DFT results

| formula | symmetry | case | lab value | method | result |
|---|---|---|---|---|---|
| SnS2 | - | neutral S-on-Sn antisite in a sheet, 36-atom cell | - | GGA-PBEsol | computed largest energy gap near the Fermi level 1.435 eV; computed E_gap (HOMO-LUMO) 1.435 eV |
| Si2N2O | Cmc21 | Ge substituting for N, 1 in 16 | - | HSE | computed largest energy gap near the Fermi level 2.704 eV; computed E_gap (HOMO-LUMO) 2.077 eV; net spin magnetisation per cell 1 μ_B; highest spin magnetic moment among all atomic sites 0.380 μ_B |
| Sn2CdMgO6 | R3 | Sb atom occupying a Sn lattice site (site 1 of 2), 1 of 8 replaced | - | GGA-PBEsol | computed largest energy gap near the Fermi level 1.546 eV; computed E_gap (HOMO-LUMO) 0.000 eV |
| GaS | - | neutral S-on-Ga antisite in a sheet, 36 atoms per supercell | - | HSE06@PBE | computed largest energy gap near the Fermi level 1.724 eV; computed E_gap (HOMO-LUMO) 0.746 eV; net spin magnetisation per cell 1 μ_B; highest spin magnetic moment among all atomic sites 0.262 μ_B |
| InSc6YN8 | Cmmm | neutral In-on-Sc antisite (site 2 of 3), 32 atoms per supercell | - | r²SCAN | computed largest energy gap near the Fermi level 1.020 eV; computed E_gap (HOMO-LUMO) 1.020 eV |
| Bi2Sb2Se3Te3 | - | neutral Te vacancy defect (next to 3 Sb) in a sheet, 20 atoms per supercell | - | HSE06@PBE | computed largest energy gap near the Fermi level 0.727 eV; computed E_gap (HOMO-LUMO) 0.306 eV |
| alpha-cristobalite GeO2 | - | - | GeO2 (rutile, P42/mnm): band gap = 4.68 eV (10 K, optical absorption) | HSE06@PBE | computed largest energy gap near the Fermi level 5.286 eV; computed E_gap (HOMO-LUMO) 5.286 eV |
| Ti2PbBaO6 | I4mm | Zr atom occupying a Ti lattice site, 1 of 6 replaced | - | PBE0 | computed largest energy gap near the Fermi level 3.934 eV; computed E_gap (HOMO-LUMO) 3.934 eV |
| SbSBr | Pnma | - | band gap = 2.2 eV (single crystal, photoconductivity spectrum) | PBE+D3(BJ) | computed largest energy gap near the Fermi level 1.623 eV; computed E_gap (HOMO-LUMO) 1.623 eV |
| InAl3N4 | P3m1 | - | - | PBE0 | computed largest energy gap near the Fermi level 3.225 eV; computed E_gap (HOMO-LUMO) 3.225 eV |
| MgCdTe2 | R3m | Au substituting for Mg, under +0.75% of biaxial strain in the (0001) plane ({111} on the underlying cubic axes), 1 in 7 | - | mBJ | computed largest energy gap near the Fermi level 1.885 eV; computed E_gap (HOMO-LUMO) 0.000 eV |
| HfGeZr2S8 | P-42m | - | - | HSE06@PBE | computed largest energy gap near the Fermi level 1.807 eV; computed E_gap (HOMO-LUMO) 1.807 eV |
| Ge3Si3N8 | C2 | Ga atom occupying a Ge lattice site (site 1 of 2), 1 of 6 replaced | - | PBE+D3(BJ) | computed largest energy gap near the Fermi level 2.788 eV; computed E_gap (HOMO-LUMO) 0.000 eV |
| willemite-II Si3N4 | I-43d | Ga substituting for Si, 1 in 12 | undoped Si3N4 (amorphous): band gap = 5.0 eV (298 K) | SCAN | computed largest energy gap near the Fermi level 4.393 eV; computed E_gap (HOMO-LUMO) 0.000 eV |
| InAgRbCsBr6 | F-43m | Ca atom occupying an Ag lattice site, 1 of 4 replaced | - | GGA-PBEsol | computed largest energy gap near the Fermi level 0.279 eV; computed E_gap (HOMO-LUMO) 0.000 eV |
| ZrNCl | R-3m | Br atom occupying a Cl lattice site, 1 of 8 replaced | undoped ZrNCl (R-3m): band gap = 2.5 eV | PBE+D3(BJ) | computed largest energy gap near the Fermi level 1.718 eV; computed E_gap (HOMO-LUMO) 1.718 eV |